First-principles data

Task: estimate the r2SCAN result for a sheet of WTiSe4.
Answer: calculated band gap 0.00 eV

Q: What does BLYP give for the (11-20) surface of TiCrC2 (space group R-3m) (8.8 Å slab)?
A: The calculated band gap is 0.00 eV.

Q: What does WC give for a (10-10) film of NbN (about 10 Å thick, with Ta for the outermost Nb)?
A: The calculated band gap is 0.00 eV.

Task: estimate the PBE result for the (11-20) surface of InScSe3 (space group P63/mmc) (4.3 Å slab).
Answer: calculated band gap 1.48 eV

Q: What does PBEsol give for the (11-20) surface of ordered Hg0.5Zn0.5Se0.5Te0.5 (space group P3m1) (6.4 Å slab)?
A: The calculated band gap is 1.52 eV.

Q: What does LDA give for a free-standing 2D crystal of TaIrTe4 (space group Pmn21) (2 layers thick)?
A: The calculated band gap is 0.00 eV.

Experimentally, AgInS2 (chalcopyrite, I-42d) has a band gap of 1.87 eV (direct).
Q: What does PW91 give for AgInS2 (space group C2/m)?
A: The calculated band gap is 0.00 eV.

Task: estimate the HSE06 result for CsKAgInCl6 (space group F-43m).
Answer: calculated band gap 2.27 eV

In experiments on LiTa0.25Nb0.75O3 (alloy, R3c), the band gap is 4.1 eV (diffuse reflectance).
Task: estimate the PBEsol result for ordered LiTa0.25Nb0.75O3 (space group R3).
Answer: calculated band gap 3.47 eV

Q: What does HSE06@PBE give for ordered Cd0.5Hg0.5ZrS3 (space group R32)?
A: The calculated band gap is 2.03 eV.

Task: estimate the HSE06@PBE result for YGe2TaO8 (space group I-4).
Answer: calculated band gap 5.36 eV

Task: estimate the PBE result for TiPt8 (space group I4/mmm).
Answer: calculated band gap 0.00 eV

In the lab, BN (hexagonal, P63/mmc) shows a band gap of 5.9 eV (monolayer, 298 K, approximate value).
Task: estimate the HSE06@PBE result for a free-standing 2D crystal of BN (space group Fmm2) (5 layers thick).
Answer: calculated band gap 5.62 eV

Q: What does rSCAN give for a (11-20) film of CdZn (about 9 Å thick, with In for the outermost Cd)?
A: The calculated band gap is 0.00 eV.

Task: estimate the PBE result for the (11-20) surface of ordered Sn0.5Ge0.25Si0.25 (space group R3m) (slab thickness 8.7 Å, H-passivated).
Answer: calculated band gap 0.84 eV

Experiment gives Li2CO3 (C2/c) an optical gap of 7.5 eV (roughly, between 7.1 and 7.6 eV by the onset's assumed shape, at 295 K, by reflection electron energy loss spectroscopy).
Q: What does HSE06@PBE give for Li2CO3 (space group C2/m)?
A: The calculated band gap is 6.57 eV.

Q: What does r2SCAN give for the (100) surface of RuNiAl3 (space group I4mm) (10.7 Å film)?
A: The calculated band gap is 0.00 eV.

Q: What does RPBE give for the (11-20) surface of Cu2AsBr (space group P3m1) (5.3 Å slab)?
A: The calculated band gap is 0.41 eV.

Task: estimate the B3LYP result for Al3InN4 (space group Pmmm).
Answer: calculated band gap 4.48 eV

Q: What does WC give for a free-standing 2D crystal of HfSnS3Se?
A: The calculated band gap is 0.00 eV.

As measured, bulk HfO2 (monoclinic, P21/c) has a band gap of 5.8 eV.
Q: What does HSE03 give for the (001) surface of rutile HfO2 (space group P42/mnm) (6.4 Å slab)?
A: The calculated band gap is 5.39 eV.

Experiment gives LiNbO3 (R3c) an optical gap of 3.91 eV (UV absorption edge at an absorption coefficient of 20 cm-1).
Q: What does PBEsol give for ferroelectric LiNbO3 (space group R3c)?
A: The calculated band gap is 3.50 eV.

Q: What does LDA give for the (11-20) surface of ZnSiN2 (space group R3m) (7.7 Å film)?
A: The calculated band gap is 1.30 eV.

In experiments on Hf0.5Ti0.5O2 (orthorhombic, Pbcn), the optical gap is 3.42 eV (film, annealed, indirect allowed transition, XPS Hf:Ti 0.38:0.62, optical absorption).
Task: estimate the PBEsol result for ordered Hf0.5Ti0.5O2 (space group C2).
Answer: calculated band gap 2.54 eV